DFT results

ordered Zr0.25Ti0.75O2 (C222, #21) | rSCAN (remark: doubtful: it includes the strain energy of another functional's geometry) | E_f -3.40 eV/atom
YGaN2 (P4/mmm, #123), in the unit cell of YInN2 | DFT (PBE) (remark: doubtful) | electronic density of states near the Fermi level (within about 0.2 eV) 0.171 states/eV per atom
BaSi2 (barium silicide) (I4/mmm, #139) | DFT (LDA) (remark: doubtful: it includes the strain energy of another functional's geometry) | relative energy vs. the Pnma polymorph 203.4 meV atom⁻¹
ordered Ge0.125Si0.875 (P-4m2, #115) | DFT (PBEsol) | Debye temperature Θ_D from the average sound velocity 565.6 K
TiHf2SiO8 (Pm, #6) | rSCAN | computed band gap 2.30 eV
brucite-type H2CdO2, -2.4% (0001) biaxial strain, out-of-plane dimension fixed | PBE+D3(BJ) | strain-induced change in total energy 6.875 meV atom⁻¹ | average in-plane stress (tensile positive) -4.273 GPa
SnWO5 (Pmc2_1, #26), under biaxial strain of +0.8% in the (100) plane | DFT (PBE) | lattice parameter along the a axis 3.771 Å | cell parameter along the b axis 6.254 Å | cell parameter along the c axis 10.93 Å | D_calc 4.931 g/cc | average nearest-neighbor distance 1.886 Å | shortest W nearest-neighbour distance 1.810 Å
Ba3HfTi2O9 (Amm2, #38) | DFT (PBE) | maximum distance from Hf to its first-shell neighbors 2.165 Å
LiBSTe (Pmm2, #25) | PBE+D3(BJ) | electronic density of states near the Fermi level (within about 0.2 eV) 0.164 states/eV per atom | mean Fermi velocity ⟨v_F⟩ 9.908 10⁵ m/s
WC-type molybdenum mononitride (P-6m2, #187) | DFT (PBE) | atomic volume 10.2 Å^3/atom; vs observed: MoN (P63mc): volume = 10.01 Å³/atom (diffraction)
Hf3Si3N8 (Imm2) | MACE-MPA-0 (machine-learned potential) | E_f -1.12 eV/atom
Cu4Zn (P-6m2, #187), under +1.8% shear between [0001] and [11-20] | PET-OMAD-S (machine-learned potential) | strain-induced change in total energy 0.534 meV atom⁻¹ | shear stress τ 0.804 GPa